First-principles data

PET-OMat-S+D3(BJ) (machine-learned potential) gives NaCl-type LiBr a volume of 19.4 Å³/atom. As measured, it has a volume of 20.81 Å³/atom (diffraction).

DFT-PBEsol gives the (010) surface of TaNb2CN2 (Imm2) (4.4 Å film) a mean distance to the nearest neighbour of 2.124 Å, a distance between the film's outermost nuclei of 2.587 Å and a shortest distance between two atoms of 2.004 Å.

rev-vdW-DF2 gives neutral interstitial N in 2H-NbS2 (24-atom host supercell) a largest shift of a host atom of 0.750 Å.

DFT-PBEsol gives a (001) slab of B20 RuGe (No. 198) (4.8 Å thick film) (remark: doubtful: the cells may differ in a second way, such as a distortion that only some of them made, so their differences needn't come from the stated change) a mean distance to the nearest neighbour of 2.394 Å, a distance between the film's outermost nuclei of 3.076 Å and a shortest distance between two atoms of 2.393 Å.